Crystal; Space group; experimental value; Theory; Remark; Result
Br2 Fe1; #164; a = 3.74 Å (CdI2 type); revPBE; it relaxed far from the starting structure; "lattice parameter along the a axis 3.796 angstrom; cell length c 8.653 angstrom"
perovskite NaMnF3; -; a = 5.747, b = 8.004, c = 5.548 Å (diffraction, on the paper's own axes); BEEF-vdW; -; "lattice parameter along the a axis 5.864 angstrom; b-axis lattice constant 8.191 angstrom; cell length c 5.641 angstrom"
delafossite CuFeO2; -; a = 3.04, c = 17.12 Å (F5_1 type); PBE+D3; -; "lattice parameter along the a axis 3.024 angstrom; cell length c 17.161 angstrom"
C15 ZrZn2; -; a = 7.381 Å (MgCu2 type); HSEsol; -; lattice parameter along the a axis 7.322 angstrom